Ca3Ge2O7 (Cmc2_1, #36) was studied in Boltzmann equation in r²SCAN, where its share of the lattice thermal conductivity that is tunnelling between modes at 300 K by the Boltzmann equation in r2SCAN equals 18.35 %, its ratio of the best direction's lattice thermal conductivity to the worst's at 300 K by the Boltzmann equation in r2SCAN equals 1.15, its lattice thermal conductivity in its worst direction at 300 K by the Boltzmann equation in r2SCAN equals 4.50 W/(m K), its mean width of the phonons, as a share of their frequency, at 300 K by the Boltzmann equation in r2SCAN equals 2.70 %, its mean lattice thermal conductivity at 300 K by the Boltzmann equation in r2SCAN equals 4.89 W/(m K) and its mean lattice thermal conductivity in r2SCAN at 300 K in grains of 20 nm equals 2.66 W/(m K).
3R-zinc thioindate was studied in Boltzmann equation in r²SCAN+rVV10, where its share of the lattice thermal conductivity that is tunnelling between modes at 300 K by the Boltzmann equation in r2SCAN equals 2.82 %, its ratio of the best direction's lattice thermal conductivity to the worst's at 300 K by the Boltzmann equation in r2SCAN equals 3.65, its lattice thermal conductivity in its worst direction at 300 K by the Boltzmann equation in r2SCAN equals 1.49 W/(m K), its mean width of the phonons, as a share of their frequency, at 300 K by the Boltzmann equation in r2SCAN equals 2.62 % and its mean lattice thermal conductivity at 300 K by the Boltzmann equation in r2SCAN equals 4.12 W/(m K).
AlGeO3 (P-31m, #162) was studied in Boltzmann equation in r²SCAN, where its share of the lattice thermal conductivity that is tunnelling between modes at 300 K by the Boltzmann equation in r2SCAN equals 1.00 %, its ratio of the best direction's lattice thermal conductivity to the worst's at 300 K by the Boltzmann equation in r2SCAN equals 1.53, its lattice thermal conductivity in its worst direction at 300 K by the Boltzmann equation in r2SCAN equals 33.06 W/(m K), its mean width of the phonons, as a share of their frequency, at 300 K by the Boltzmann equation in r2SCAN equals 0.60 %, its mean lattice thermal conductivity at 300 K by the Boltzmann equation in r2SCAN equals 44.71 W/(m K) and its mean lattice thermal conductivity in r2SCAN at 300 K in grains of 20 nm equals 8.2 W/(m K).
Within Boltzmann equation in r²SCAN+rVV10, Bi2CaSe4 (R-3m, #166) is found to have a share of the lattice thermal conductivity that is tunnelling between modes at 300 K by the Boltzmann equation in r2SCAN of 5.99 %, a ratio of the lattice thermal conductivity in r2SCAN with dispersion forces at 300 K in the best direction to that in the worst of 3.44, a lattice thermal conductivity in r2SCAN with dispersion forces at 300 K in the worst direction of 0.92 W/(m K), a mean width of the phonons, as a share of their frequency, in r2SCAN with dispersion forces at 300 K of 2.3 % and a mean lattice thermal conductivity at 300 K by the Boltzmann equation in r2SCAN of 2.41 W/(m K).
Within Boltzmann equation in r²SCAN, AgCuHgSnS4 (I-4) is found to have a share of the lattice thermal conductivity that is tunnelling between modes at 300 K by the Boltzmann equation in r2SCAN of 10.79 % and a mean width of the phonons, as a share of their frequency, at 300 K by the Boltzmann equation in r2SCAN of 4.02 %.
ZnInGaTe4 (I-4) was studied in Boltzmann equation in r²SCAN, where its share of the lattice thermal conductivity that is tunnelling between modes at 300 K by the Boltzmann equation in r2SCAN equals 0.97 %, its ratio of the best direction's lattice thermal conductivity to the worst's at 300 K by the Boltzmann equation in r2SCAN equals 1.16, its lattice thermal conductivity in its worst direction at 300 K by the Boltzmann equation in r2SCAN equals 3.98 W/(m K), its mean width of the phonons, as a share of their frequency, at 300 K by the Boltzmann equation in r2SCAN equals 0.96 % and its mean lattice thermal conductivity at 300 K by the Boltzmann equation in r2SCAN equals 4.41 W/(m K).
orthorhombic ZnGeN2 (Pna21) was studied in Boltzmann equation in r²SCAN, where its share of the lattice thermal conductivity that is tunnelling between modes at 300 K by the Boltzmann equation in r2SCAN equals 0.32 %, its ratio of the best direction's lattice thermal conductivity to the worst's at 300 K by the Boltzmann equation in r2SCAN equals 1.07, its lattice thermal conductivity in its worst direction at 300 K by the Boltzmann equation in r2SCAN equals 61.87 W/(m K), its mean width of the phonons, as a share of their frequency, at 300 K by the Boltzmann equation in r2SCAN equals 0.73 %, its mean lattice thermal conductivity at 300 K by the Boltzmann equation in r2SCAN equals 64.03 W/(m K) and its mean lattice thermal conductivity in r2SCAN at 300 K in grains of 20 nm equals 6.83 W/(m K).
LaSiBO5 (P3_1, #144) was studied in Boltzmann equation in r²SCAN, where its share of the lattice thermal conductivity that is tunnelling between modes at 300 K by the Boltzmann equation in r2SCAN equals 9.87 %, its ratio of the best direction's lattice thermal conductivity to the worst's at 300 K by the Boltzmann equation in r2SCAN equals 1.72, its lattice thermal conductivity in r2SCAN at 300 K in the worst direction equals 3.07 W/(m K), its mean width of the phonons, as a share of their frequency, at 300 K by the Boltzmann equation in r2SCAN equals 1.63 % and its mean lattice thermal conductivity at 300 K by the Boltzmann equation in r2SCAN equals 3.82 W/(m K).
sulvanite-type Cu3VTe4 (P-43m) was studied in Boltzmann equation in r²SCAN, where its share of the lattice thermal conductivity that is tunnelling between modes at 300 K by the Boltzmann equation in r2SCAN equals 1.00 %, its ratio of the best direction's lattice thermal conductivity to the worst's at 300 K by the Boltzmann equation in r2SCAN equals 1.00, its lattice thermal conductivity in its worst direction at 300 K by the Boltzmann equation in r2SCAN equals 6.33 W/(m K), its mean width of the phonons, as a share of their frequency, at 300 K by the Boltzmann equation in r2SCAN equals 0.80 % and its mean lattice thermal conductivity in r2SCAN at 300 K equals 6.33 W/(m K).
Within Boltzmann equation in r²SCAN, rhombohedral Al4C3 (R-3m) is found to have a share of the lattice thermal conductivity that is tunnelling between modes at 300 K by the Boltzmann equation in r2SCAN of 1.20 %, a ratio of the best direction's lattice thermal conductivity to the worst's at 300 K by the Boltzmann equation in r2SCAN of 1.01, a lattice thermal conductivity in its worst direction at 300 K by the Boltzmann equation in r2SCAN of 28.27 W/(m K), a mean width of the phonons, as a share of their frequency, at 300 K by the Boltzmann equation in r2SCAN of 1.21 %, a mean lattice thermal conductivity at 300 K by the Boltzmann equation in r2SCAN of 28.44 W/(m K) and a mean lattice thermal conductivity in r2SCAN at 300 K in grains of 20 nm of 9.66 W/(m K).
SnAg2BaS4 (I222, #23) was studied in Boltzmann equation in r²SCAN, where its share of the lattice thermal conductivity that is tunnelling between modes at 300 K by the Boltzmann equation in r2SCAN equals 18.90 %, its ratio of the best direction's lattice thermal conductivity to the worst's at 300 K by the Boltzmann equation in r2SCAN equals 1.52, its lattice thermal conductivity in its worst direction at 300 K by the Boltzmann equation in r2SCAN equals 0.53 W/(m K), its mean width of the phonons, as a share of their frequency, at 300 K by the Boltzmann equation in r2SCAN equals 6.98 %, its mean lattice thermal conductivity at 300 K by the Boltzmann equation in r2SCAN equals 0.70 W/(m K) and its mean lattice thermal conductivity in r2SCAN at 300 K in grains of 20 nm equals 0.415 W/(m K).
HgZn2Te3 (Cc) was studied in Boltzmann equation in r²SCAN+rVV10, where its share of the lattice thermal conductivity that is tunnelling between modes at 300 K by the Boltzmann equation in r2SCAN equals 6.01 %, its ratio of the best direction's lattice thermal conductivity to the worst's at 300 K by the Boltzmann equation in r2SCAN equals 1.28, its lattice thermal conductivity in its worst direction at 300 K by the Boltzmann equation in r2SCAN equals 1.46 W/(m K), its mean width of the phonons, as a share of their frequency, at 300 K by the Boltzmann equation in r2SCAN equals 2.42 % and its mean lattice thermal conductivity at 300 K by the Boltzmann equation in r2SCAN equals 1.69 W/(m K).
WSe2 (R3m) was studied in Boltzmann equation in r²SCAN+rVV10 (remark: relaxed again to a volume 9% larger than its try's), where its share of the lattice thermal conductivity that is tunnelling between modes at 300 K by the Boltzmann equation in r2SCAN equals 0.06 %, its ratio of the best direction's lattice thermal conductivity to the worst's at 300 K by the Boltzmann equation in r2SCAN equals 24.95, its lattice thermal conductivity in its worst direction at 300 K by the Boltzmann equation in r2SCAN equals 2.24 W/(m K), its mean width of the phonons, as a share of their frequency, at 300 K by the Boltzmann equation in r2SCAN equals 0.21 % and its mean lattice thermal conductivity at 300 K by the Boltzmann equation in r2SCAN equals 38.05 W/(m K). In the lab, WSe2 (phase not stated) shows a thermal conductivity of 0.05 W/(m K) (along c, record low value, not typical of bulk crystal).
Within Boltzmann equation in r²SCAN+rVV10, tin hexathiohypodiphosphate (P2_1/c, #14) is found to have a share of the lattice thermal conductivity that is tunnelling between modes at 300 K by the Boltzmann equation in r2SCAN of 41.07 %, a ratio of the best direction's lattice thermal conductivity to the worst's at 300 K by the Boltzmann equation in r2SCAN of 1.35, a lattice thermal conductivity in its worst direction at 300 K by the Boltzmann equation in r2SCAN of 0.44 W/(m K), a mean width of the phonons, as a share of their frequency, at 300 K by the Boltzmann equation in r2SCAN of 7.45 % and a mean lattice thermal conductivity at 300 K by the Boltzmann equation in r2SCAN of 0.50 W/(m K). When Sn2P2S6 (Pc) is measured, the thermal conductivity is 0.5 W/(m K) (single crystal, 298 K, component along Cartesian axis 1).
Within Boltzmann equation in r²SCAN+rVV10, GaInAg2S4 (I-4, #82) is found to have a share of the lattice thermal conductivity that is tunnelling between modes at 300 K by the Boltzmann equation in r2SCAN of 16.58 %, a ratio of the best direction's lattice thermal conductivity to the worst's at 300 K by the Boltzmann equation in r2SCAN of 1.20, a lattice thermal conductivity in its worst direction at 300 K by the Boltzmann equation in r2SCAN of 0.60 W/(m K), a mean width of the phonons, as a share of their frequency, at 300 K by the Boltzmann equation in r2SCAN of 3.75 % and a mean lattice thermal conductivity at 300 K by the Boltzmann equation in r2SCAN of 0.68 W/(m K).
Within Boltzmann equation in r²SCAN, ScNa3Br6 (P-31c, #163) is found to have a share of the lattice thermal conductivity that is tunnelling between modes at 300 K by the Boltzmann equation in r2SCAN of 31.00 %, a ratio of the best direction's lattice thermal conductivity to the worst's at 300 K by the Boltzmann equation in r2SCAN of 1.25, a lattice thermal conductivity in its worst direction at 300 K by the Boltzmann equation in r2SCAN of 0.46 W/(m K), a mean width of the phonons, as a share of their frequency, at 300 K by the Boltzmann equation in r2SCAN of 7.50 % and a mean lattice thermal conductivity in r2SCAN at 300 K of 0.50 W/(m K).
PbBe2GeAs4 (I-4, #82) was studied in Boltzmann equation in r²SCAN, where its share of the lattice thermal conductivity that is tunnelling between modes at 300 K by the Boltzmann equation in r2SCAN equals 0.26 %, its ratio of the lattice thermal conductivity in r2SCAN at 300 K in the best direction to that in the worst equals 1.23, its lattice thermal conductivity in r2SCAN at 300 K in the worst direction equals 16.76 W/(m K), its mean width of the phonons, as a share of their frequency, in r2SCAN at 300 K equals 0.4 % and its mean lattice thermal conductivity at 300 K by the Boltzmann equation in r2SCAN equals 19.38 W/(m K).
Within Boltzmann equation in r²SCAN, HgY2O4 (C2/m, #12) is found to have a share of the lattice thermal conductivity that is tunnelling between modes at 300 K by the Boltzmann equation in r2SCAN of 7.01 %, a ratio of the best direction's lattice thermal conductivity to the worst's at 300 K by the Boltzmann equation in r2SCAN of 1.40, a lattice thermal conductivity in its worst direction at 300 K by the Boltzmann equation in r2SCAN of 3.86 W/(m K), a mean width of the phonons, as a share of their frequency, at 300 K by the Boltzmann equation in r2SCAN of 2.23 % and a mean lattice thermal conductivity in r2SCAN at 300 K of 4.79 W/(m K).
Gd2Cl3 (C2/m) was studied in Boltzmann equation in r²SCAN, where its share of the lattice thermal conductivity that is tunnelling between modes at 300 K by the Boltzmann equation in r2SCAN equals 3.12 % and its mean width of the phonons, as a share of their frequency, in r2SCAN at 300 K equals 1.4 %.
SnHfO4 (Cmmm, #65) was studied in Boltzmann equation in r²SCAN, where its share of the lattice thermal conductivity that is tunnelling between modes at 300 K by the Boltzmann equation in r2SCAN equals 1.01 %, its ratio of the best direction's lattice thermal conductivity to the worst's at 300 K by the Boltzmann equation in r2SCAN equals 1.84, its lattice thermal conductivity in its worst direction at 300 K by the Boltzmann equation in r2SCAN equals 25.40 W/(m K), its mean width of the phonons, as a share of their frequency, at 300 K by the Boltzmann equation in r2SCAN equals 1.04 % and its mean lattice thermal conductivity at 300 K by the Boltzmann equation in r2SCAN equals 33.10 W/(m K).
orthorhombic lanthanum scandium oxide was studied in Boltzmann equation in r²SCAN, where its share of the lattice thermal conductivity that is tunnelling between modes at 300 K by the Boltzmann equation in r2SCAN equals 8.49 %, its ratio of the best direction's lattice thermal conductivity to the worst's at 300 K by the Boltzmann equation in r2SCAN equals 1.17, its lattice thermal conductivity in its worst direction at 300 K by the Boltzmann equation in r2SCAN equals 4.74 W/(m K), its mean width of the phonons, as a share of their frequency, in r2SCAN at 300 K equals 2.6 % and its mean lattice thermal conductivity at 300 K by the Boltzmann equation in r2SCAN equals 5.16 W/(m K).
Ga2MgTe4 (I-4, #82) was studied in Boltzmann equation in r²SCAN+rVV10, where its share of the lattice thermal conductivity that is tunnelling between modes at 300 K by the Boltzmann equation in r2SCAN equals 1.00 %, its ratio of the best direction's lattice thermal conductivity to the worst's at 300 K by the Boltzmann equation in r2SCAN equals 1.37, its lattice thermal conductivity in its worst direction at 300 K by the Boltzmann equation in r2SCAN equals 3.66 W/(m K), its mean width of the phonons, as a share of their frequency, at 300 K by the Boltzmann equation in r2SCAN equals 0.90 % and its mean lattice thermal conductivity at 300 K by the Boltzmann equation in r2SCAN equals 4.11 W/(m K).
Within Boltzmann equation in r²SCAN, Ba3SiO (Pnma, #62) is found to have a share of the lattice thermal conductivity that is tunnelling between modes at 300 K by the Boltzmann equation in r2SCAN of 19.54 %, a ratio of the best direction's lattice thermal conductivity to the worst's at 300 K by the Boltzmann equation in r2SCAN of 1.09, a lattice thermal conductivity in its worst direction at 300 K by the Boltzmann equation in r2SCAN of 1.32 W/(m K), a mean width of the phonons, as a share of their frequency, at 300 K by the Boltzmann equation in r2SCAN of 5.02 % and a mean lattice thermal conductivity in r2SCAN at 300 K of 1.38 W/(m K). Experiment gives Ba3SiO (Pnma) a thermal conductivity of 1 W/(m K) (polycrystal, 87% dense, 300 K, less the electrons' part, laser flash).
InCdSbTe (R3m, #160) was studied in Boltzmann equation in r²SCAN+rVV10, where its share of the lattice thermal conductivity that is tunnelling between modes at 300 K by the Boltzmann equation in r2SCAN equals 1.05 %, its ratio of the best direction's lattice thermal conductivity to the worst's at 300 K by the Boltzmann equation in r2SCAN equals 1.05, its lattice thermal conductivity in r2SCAN with dispersion forces at 300 K in the worst direction equals 5.27 W/(m K), its mean width of the phonons, as a share of their frequency, at 300 K by the Boltzmann equation in r2SCAN equals 1.89 % and its mean lattice thermal conductivity at 300 K by the Boltzmann equation in r2SCAN equals 5.45 W/(m K).